Q: What does PET-OMat-S (machine-learned potential) give for NiCu2Ru [P4/mmm]?
A: The lowest optical-branch frequency at the BZ center (negative for an imaginary mode) is 164.4 cm^-1.

Q: What does GGA-PBEsol give for Bi2MnFeO6 [R3] (+1% isotropic strain within the (0001) plane)?
A: The net magnetization is 0.70 μB/atom.

Task: estimate the GGA-PBE result for InVCSn [P3m1] (under an applied pressure of 1 GPa).
Answer: relative volume change -1.724 %

Task: estimate the HSE06@PBE result for HfC [P63mc].
Answer: calculated E_g^dir 1.596 eV

Task: estimate the GLLB-SC result for PbSnO2 [P4mm].
Answer: direction-averaged hole mass m_h (harmonic mean) 2.172 m₀

Task: estimate the GGA-PBEsol result for K2WO4 [C2/m].
Answer: volume per atom 18.2 Å^3/atom
In the lab, it shows a volume of 18.36 Å³/atom (diffraction).

Task: estimate the PET-OMat-S (machine-learned potential) result for NiZn3 [Pm-3m].
Answer: longitudinal acoustic velocity (polycrystalline average) 4.402 km/s, S-wave velocity of the polycrystalline material 2.049 km/s and elastic Debye temperature θ_D 291.1 K

Q: What does GGA-PBEsol give for MnFe2 [C2/m] (-1.5% strain applied along the [100] axis) (remark: doubtful)?
A: The lattice parameter a is 4.207 Å, the lattice parameter b is 2.439 Å, the cell length c is 6.012 Å, the calculated density is 8.972 g/cm3, the mean nearest-neighbour distance is 2.419 Å and the shortest bond length from Mn to its first coordination sphere is 2.431 Å.